Simulation summary

Formula	Space group	Theory	Formation energy [eV/atom]	measured
Al10 O48 Si14 Sr5	P1	r2SCAN	-3.2	-
Cd3 O8 V2	Pmc21	r2SCAN	-2.0	-
Ge1 Hf1 Pt1	Pnma	r2SCAN	-1.0	-
YZr3N4	R-3m	r2SCAN	-2.0	-
As1 S2 Y3	P-3m1	r2SCAN	-2.1	-
Ba3 O5 Si1	I4/mcm	r²SCAN+rVV10	-3.2	-
Al31 Bi16 P16 W1	C2	r²SCANh	-0.3	-
Cs3ErTe3	C2/m	r2SCAN	-1.4	-
As1 Na16 Rb8 Sb7 Se32	I-42m	HSEsol	-0.9	-
YAP (YAlO3)	-	r²SCAN0	-3.7	formation enthalpy = -1813.4 kJ/mol, or -3.7589 eV/atom (perovskite, 298 K)
Ba2 Cd12 Li5	R-3m	r²SCAN+rVV10	-0.3	-
Al1 B6 Nb2	P6/mmm	r2SCAN	-0.5	-
Cu2 Sc5	I4/mmm	r2SCAN	-0.1	-
Hf6 Ir1 N4	Cmcm	r2SCAN	-1.6	-
Cu1 Ga1 Se4 Sn1	I-4	HSE06	-0.5	-
Al31 As24 Mo1 Sb8	Cm	HSEsol	-0.4	-
Al3 Co4 Fe1	P4/mmm	r2SCAN	-0.4	-
Mn1 S3 Sb1	C2/m	r²SCAN+rVV10	-0.4	-
Ge1 O5 Sn3	P21	r2SCAN	-1.5	-
Ge1 Ni2 Sc6	Immm	r2SCAN	-0.5	-
ilmenite-type NiMnO3	-	r2SCAN	-1.7	-
Pd1 Sc4 Te1	Pnma	r2SCAN	-0.8	-
Na2 O10 Te2 U1	C2/m	r²SCAN+rVV10	-1.9	-
Ge16 O48 Sr15 Zn1	Cm	r²SCANh	-2.4	-
Pb1 S1	Cmcm	HSE06+D3	-0.6	Pb1 S1 (Fm-3m): formation enthalpy = -100.4 kJ/mol, or -0.5203 eV/atom (298 K)
Ag1 Cd2 In1 Se4	I-42m	HSE06	-0.7	-
Ca1 Ge2 Pd4	P42/mnm	r2SCAN	-0.7	-
LaAg2Bi2	P4/nmm	r2SCAN	-0.3	-
Cu1 Sn2	Fm-3m	r²SCAN+rVV10	0.1	-
Zn35FeO36	P3m1	r2SCAN	-1.6	-
Hf2 Rh1	I4/mmm	r2SCAN	-0.7	Hf2 Rh1 (Fd-3m): formation enthalpy = -201 kJ/mol, or -0.693 eV per atom (give or take 0.016)
As2 Ba2 O8 Sn1	R-3m	r2SCAN	-2.1	-